DFT results

1. K$_{2}$RbI$_{3}$ (P$\bar{3}$m1): mBEEF calculated E$_{g}$ 4.90 eV
2. orthorhombic ruthenium diboride, strained +2.25% in shear between [001] and [100]: r²SCAN calculated E$_{g}$ 0.00 eV [experiment: unstrained RuB2 (Pmmn): band gap = 0 eV (a metal, no gap)]
3. LiCsTe (P4/nmm): PBEsol+D3(BJ) calculated E$_{g}$ 2.27 eV
4. Nb$_{4}$AsP$_{3}$ (Pmm2), (001) in-plane biaxial strain of -1.5%: r²SCAN calculated E$_{g}$ 0.00 eV
5. IrGe (Pnma): rSCAN calculated E$_{g}$ 0.00 eV [experiment: band gap = 0 eV (B13, MnP type, a metal, no gap)]
6. CdHgZn2S4 (R3m): r2SCAN+rVV10 calculated E$_{g}$ 1.11 eV
7. Cd$_{3}$MgSe$_{2}$S$_{2}$ (Cmm2): r2SCAN+D3(BJ)-ATM calculated E$_{g}$ 1.78 eV
8. TiHf$_{2}$SSe$_{5}$ (Cm), under an applied pressure of 3 GPa: optB88-vdW calculated E$_{g}$ 0.00 eV
9. Cs5ClI4 (Immm): SCAN+rVV10 calculated E$_{g}$ 4.28 eV
10. SiSn (Pmma), under biaxial strain of +3.6% in the (001) plane, other dimensions fixed: r²SCAN calculated E$_{g}$ 0.00 eV
11. gallium monosulfide (GaS) (Pnnm): HSE06 calculated E$_{g}$ 2.66 eV [experiment: GaS (phase not stated): band gap = 2.5 eV (indirect, bulk)]
12. MoKCs$_{2}$Br$_{6}$ (Fm$\bar{3}$m): DD-r2SCANH calculated E$_{g}$ 5.15 eV